Crystal & Space group & Case & Functional & Remark & Result & experiment \\
\hline
trigonal TiSiC$_{2}$ & No. 156 & 6 GPa & LDA & doubtful & harmonic mean of the directional hole effective masses 1.458 m_e & - \\
tetragonal ordered PbHf$_{0.5}$Ti$_{0.5}$O$_{3}$ & No. 123 & - & WC & - & harmonic mean of the directional hole effective masses 0.433 m_e & - \\
tetragonal Ca$_{2}$TiSnO$_{6}$ & No. 123 & - & PBE & doubtful & harmonic mean of the directional hole effective masses 1.186 m_e & - \\
rhombohedral ordered BiSbSe$_{1.5}$Te$_{1.5}$ & No. 160 & (0001) plane strained biaxially by -3%, remaining dimensions unchanged & PBE+D3(BJ) & doubtful: the gap is so narrow that the bands may be inverted & harmonic mean of the directional hole effective masses 0.257 m_e & - \\
Ga8P7As & Cm & - & PBE+D3 & - & harmonic mean of the directional hole effective masses 0.212 m_e & - \\
tetragonal LiMg$_{6}$GaO$_{8}$ & No. 123 & uniaxial [110] strain of -2% & MS2 & - & harmonic mean of the directional hole effective masses 1.360 m_e & - \\
tetragonal ordered Na$_{0.5}$Li$_{0.5}$I$_{3}$O$_{8}$ & No. 81 & - & PBE & doubtful & harmonic mean of the directional hole effective masses 3.512 m_e & - \\
trigonal SnSi$_{5}$C$_{6}$ & No. 156 & (0001) plane strained biaxially by +2.25%, remaining dimensions unchanged & GFN1-xTB (tight binding) & - & harmonic mean of the directional hole effective masses 1.330 m_e; strain energy per atom 18.20 meV atom⁻¹; avg. in-plane stress (+ = tension) 10.63 GPa & - \\
InGa5P6 & Cm & - & LDA & - & harmonic mean of the directional hole effective masses 0.211 m_e & - \\
cubic ordered Ge$_{0.5}$Si$_{0.5}$O$_{2}$ & No. 216 & - & PBEsol & doubtful & harmonic mean of the directional hole effective masses 1.692 m_e & - \\
monoclinic ordered Ga$_{0.5}$Al$_{0.5}$As$_{0.5}$P$_{0.5}$ & No. 6 & uniaxial [010] strain of -4.5% & optB88-vdW & - & harmonic mean of the directional hole effective masses 0.229 m_e & - \\
zinc-blende CdTe & No. 216 & 2 GPa & LDA & - & harmonic mean of the directional hole effective masses 0.152 m_e & CdTe (F-43m) at ambient pressure: hole mass 0.72 mₑ (of the heavy hole) \\